{"compound": "La2Pd6Si3", "space_group": "P-62m", "method": "r2SCAN meta-GGA", "interband imaginary permittivity ε″ at 0.5 eV": 52, "interband imaginary permittivity ε″ at 0.75 eV": 42, "interband imaginary permittivity ε″ at 1 eV": 33, "interband imaginary permittivity ε″ at 1.25 eV": 27, "interband imaginary permittivity ε″ at 1.5 eV": 24, "interband imaginary permittivity ε″ at 2 eV": 18}
{"compound": "RaAgF4", "space_group": "I4/mcm", "method": "r2SCAN shifted to the HSE06 gap", "energy at which direct absorption first reaches 1 per micrometre [eV]": 3.14, "calculated energy difference ΔE (absorption onset minus band gap) [eV]": 0.12, "energy at which direct absorption first reaches 10 per micrometre [eV]": 3.14, "direct-transition absorption coefficient α(589 nm) [per μm]": 0.00, "ideal solar cell efficiency η (thickness L = 0.5 μm, direct absorption) [%]": 0.6}
{"compound": "Mg2Ni3Al", "space_group": "R-3m", "method": "r2SCAN meta-GGA", "Ni–Al nearest-neighbor distance [angstrom]": 2.38, "Mg–Ni nearest-neighbor distance [angstrom]": 2.79}
{"compound": "Ca4In3Al", "space_group": "P4/mmm", "method": "r2SCAN meta-GGA", "stiffness coefficient c11 [GPa]": 49.9, "stiffness coefficient c12 [GPa]": 32.4, "stiffness coefficient c13 [GPa]": 32.2, "stiffness coefficient c33 [GPa]": 50.3, "stiffness coefficient c44 [GPa]": 42.5, "stiffness coefficient c66 [GPa]": 42.7}
{"compound": "Be2 Ca1 N2", "space_group": "I4/mcm", "method": "r2SCAN meta-GGA", "stiffness coefficient c11 [GPa]": 295, "stiffness coefficient c12 [GPa]": 231, "stiffness coefficient c13 [GPa]": 24.2, "stiffness coefficient c33 [GPa]": 134, "stiffness coefficient c44 [GPa]": 45.1, "stiffness coefficient c66 [GPa]": 192}
{"compound": "Co3 Sc4 Zn1", "space_group": "P4/mmm", "method": "r2SCAN meta-GGA", "interband imaginary permittivity ε″ at 0.5 eV": 41, "interband imaginary permittivity ε″ at 0.75 eV": 17, "interband imaginary permittivity ε″ at 1 eV": 11, "interband imaginary permittivity ε″ at 1.25 eV": 13, "interband imaginary permittivity ε″ at 1.5 eV": 13, "interband imaginary permittivity ε″ at 2 eV": 13}
{"compound": "Pt5AlP", "space_group": "P4/mmm", "method": "r2SCAN meta-GGA", "average QTAIM atomic volume of Pt [Å³]": 17.7, "average QTAIM atomic volume of Al [Å³]": 5.2, "average QTAIM atomic volume of P [Å³]": 10.9}
{"compound": "Sn3IrS8", "space_group": "R-3m", "method": "r2SCAN+rVV10", "avg. Im ε_inter for λ from 800 to 2500 nm": 2.9}
{"compound": "Ac2 N6 Np1 U1", "space_group": "Fm-3m", "method": "r2SCAN meta-GGA", "Np–N nearest-neighbor distance [angstrom]": 2.14, "U–N nearest-neighbor distance [angstrom]": 2.15, "Ac–N nearest-neighbor distance [angstrom]": 3.03}
{"compound": "chalcopyrite MgSiAs2", "space_group": "I-42d", "method": "HSE06 hybrid DFT", "calculated direct band gap [eV]": 1.81, "calculated band gap including spin-orbit coupling [eV]": 1.77, "measured": "band gap 1.83 eV, optical gap 1.83 eV (at an unstated temperature)"}
{"compound": "Al1 Fe1 Ir1 Rh1", "space_group": "F-43m", "method": "r2SCAN meta-GGA", "bulk modulus [GPa]": 229}
{"compound": "F5 Sr1 V1", "space_group": "C2/c", "method": "HSE06 hybrid DFT", "calculated direct band gap [eV]": 3.67}
{"compound": "SrPt4ZnSb", "space_group": "R-3", "method": "r2SCAN meta-GGA", "N(E_F) with SOC [per eV per atom]": 0.23}
{"compound": "La2Ag6In", "space_group": "P-3m1", "method": "r2SCAN meta-GGA", "interband imaginary permittivity ε″ at 0.5 eV": 82, "interband imaginary permittivity ε″ at 0.75 eV": 53, "interband imaginary permittivity ε″ at 1 eV": 34, "interband imaginary permittivity ε″ at 1.25 eV": 28, "interband imaginary permittivity ε″ at 1.5 eV": 25, "interband imaginary permittivity ε″ at 2 eV": 13}
{"compound": "Mn1 Se5 Zn4", "space_group": "I-4", "method": "r2SCAN+rVV10 shifted to the HSE06 gap", "calculated energy difference ΔE (absorption onset minus band gap) [eV]": 0.03, "energy at which direct absorption first reaches 10 per micrometre [eV]": 3.60, "direct-transition absorption coefficient α(589 nm) [per μm]": 0.00, "ideal solar cell efficiency η (thickness L = 0.5 μm, direct absorption) [%]": 9.7}
{"compound": "F1 In3 Ir1", "space_group": "Cmmm", "method": "r2SCAN+rVV10", "fluorine electric field gradient (V_zz) [×10²¹ V/m²]": 4.38, "η_Q(F)": 0.03}
{"compound": "ordered HgTe0.8Se0.2", "space_group": "R3m", "method": "r2SCAN+rVV10", "real part of the dielectric constant at a wavelength of 633 nm": 12, "ε_2 at 633 nm": 12}
{"compound": "Mg1 Rh4 Si1 Zn2", "space_group": "P4/mmm", "method": "r2SCAN meta-GGA", "400–700 nm absorption cross section per volume of a sphere in water in the small-particle limit [μm²/μm³]": 17, "700–1350 nm absorption cross section per volume of a sphere in water in the small-particle limit [μm²/μm³]": 7.4}
{"compound": "Ga4 Ge1 Mg2", "space_group": "I4/mmm", "method": "r2SCAN meta-GGA", "average QTAIM atomic volume of Mg [Å³]": 6.5, "average QTAIM atomic volume of Ga [Å³]": 23.2, "average QTAIM atomic volume of Ge [Å³]": 25.9}
{"compound": "B2 N2 Ni1 Rh1 Y2", "space_group": "P-4m2", "method": "r2SCAN meta-GGA", "avg. Im ε_inter for λ from 800 to 2500 nm": 18}
{"compound": "Ga1 O6 Sc1 Zn3", "space_group": "R3m", "method": "r2SCAN meta-GGA", "magnitude of C_Q(Ga) [MHz]": 14.2, "highest pure quadrupole resonance frequency of gallium [MHz]": 7.11}
{"compound": "K2NaO(NO2)", "space_group": "I4cm", "method": "r2SCAN meta-GGA", "magnitude of C_Q(Na) [MHz]": 13.0, "highest pure quadrupole resonance frequency of sodium [MHz]": 6.49, "nitrogen electric field gradient (V_zz) [×10²¹ V/m²]": -11.3, "η_Q(N)": 0.22, "magnitude of C_Q(N) [MHz]": 5.59, "highest pure quadrupole resonance frequency of nitrogen [MHz]": 4.50}
{"compound": "1T-MnSe2", "method": "r2SCAN+rVV10", "interband imaginary permittivity ε″ at 3 eV": 11, "interband imaginary permittivity ε″ at 5 eV": 5.9}
{"compound": "V5P3N", "space_group": "P63/mcm", "method": "r2SCAN meta-GGA", "d(log moment)/d(log volume)": 10.9, "B [GPa]": 198}